Simulation summary

MoCrO4 (Cmm2) by PBEsol => density of states within about 0.4 eV of the Fermi energy 0.316 states/eV per atom, max. atomic spin moment m_s 2.396 Bohr magnetons
Nb3WNi4Si4 (Pm), (001)-plane biaxial strain: -0.8% by LDA => density of states within about 0.4 eV of the Fermi energy 0.568 states/eV per atom, strain energy 2.068 meV atom⁻¹, direction-averaged in-plane stress σ_ip (positive for tension) -3.245 GPa
NaSbSTe (Pmm2), at a pressure of 6 GPa by PBE (remark: doubtful) => density of states within about 0.4 eV of the Fermi energy 0.211 states/eV per atom
Pb3HfNb2O9 (Cmmm) by WC => density of states within about 0.4 eV of the Fermi energy 0.310 states/eV per atom
Pd4Ni3 (R-3m), FM state by PW91 => density of states within about 0.4 eV of the Fermi energy 1.413 states/eV per atom, spin polarization P close to the Fermi level -57.90 %, max. atomic spin moment m_s 0.897 Bohr magnetons
Co5N8 (F-43m) by LDA => density of states within about 0.4 eV of the Fermi energy 0.644 states/eV per atom, spin polarization P close to the Fermi level 0.34 %, max. atomic spin moment m_s 0.057 Bohr magnetons
ZrTa5C6 (P-3m1) by PBEsol => density of states within about 0.4 eV of the Fermi energy 0.296 states/eV per atom
HfMoSe5 (Pm), at 2.5 GPa by LDA => density of states within about 0.4 eV of the Fermi energy 0.426 states/eV per atom
TaW2MoS8 (P-6m2), +1% biaxial strain in the (0001) plane, other dimensions held by GFN1-xTB (tight binding) => density of states within about 0.4 eV of the Fermi energy 0.242 states/eV per atom, strain energy 2.354 meV atom⁻¹, direction-averaged in-plane stress σ_ip (positive for tension) 2.119 GPa
CrHf4NbN6 (P-3m1), +2.4% [0001] uniaxial strain by PBEsol => density of states within about 0.4 eV of the Fermi energy 0.318 states/eV per atom, spin polarization P close to the Fermi level -6.05 %, max. atomic spin moment m_s 2.010 Bohr magnetons, uniaxial stress σ (positive in tension) 6.401 GPa
MgMn6Sn6 (P6/mmm), (0001)-plane biaxial strain: +2% by r2SCAN => density of states within about 0.4 eV of the Fermi energy 0.566 states/eV per atom, spin polarization P close to the Fermi level -23.47 %, max. atomic spin moment m_s 3.079 Bohr magnetons; vs experimental value: unstrained MgMn6Sn6 (P6/mmm): ordered moment = 2.29 μB (single crystal, for Mn, 5 K, single-crystal neutron diffraction)
Sr2TiRuO6 (P4/mbm) by TPSS => density of states within about 0.4 eV of the Fermi energy 0.208 states/eV per atom
AlB5P6 (Amm2), at 2 GPa by r2SCAN+rVV10 => density of states within about 0.4 eV of the Fermi energy 0.049 states/eV per atom
NbMo3S8 (Imm2), -2.4% [100] uniaxial strain by PBE+D3(BJ) (remark: doubtful) => density of states within about 0.4 eV of the Fermi energy 0.245 states/eV per atom
Si5GeP8 (Pm) by PBE => density of states within about 0.4 eV of the Fermi energy 0.132 states/eV per atom
Pt3ZnO4 (Pm-3n), on the lattice of Pd3ZnO4 by r2SCAN => density of states within about 0.4 eV of the Fermi energy 0.200 states/eV per atom
HfPdPb (Cmcm), at a pressure of 10 GPa by PBE (remark: doubtful: the average over energy may be far from the value at the Fermi level itself, and can even change the other way) => density of states within about 0.4 eV of the Fermi energy 0.581 states/eV per atom
CSi2 (P3m1) by PBEsol => density of states within about 0.4 eV of the Fermi energy 0.207 states/eV per atom
ordered W0.5Mo0.5N (P3m1), (0001)-plane biaxial strain: +1% by r2SCAN => density of states within about 0.4 eV of the Fermi energy 0.370 states/eV per atom
Co2Ni3Si10 (Immm), (001)-plane biaxial strain: -1% by PBEsol => density of states within about 0.4 eV of the Fermi energy 0.172 states/eV per atom, strain energy 2.939 meV atom⁻¹, direction-averaged in-plane stress σ_ip (positive for tension) -3.621 GPa
NbZrSi2O8 (I-4m2) by PBE => density of states within about 0.4 eV of the Fermi energy 0.235 states/eV per atom
Ti3C2Ge MAX phase, -1% [1-100] uniaxial strain by PBE => density of states within about 0.4 eV of the Fermi energy 0.307 states/eV per atom
TaMoS4 (C2/m), -1.5% uniaxial strain along [010] by optB88-vdW (remark: doubtful) => density of states within about 0.4 eV of the Fermi energy 0.428 states/eV per atom
Ta2Cr3NbC6 (Pmmm), +0.75% uniaxial strain along [010] by LDA => density of states within about 0.4 eV of the Fermi energy 0.692 states/eV per atom, spin polarization P close to the Fermi level 35.37 %, max. atomic spin moment m_s 1.621 Bohr magnetons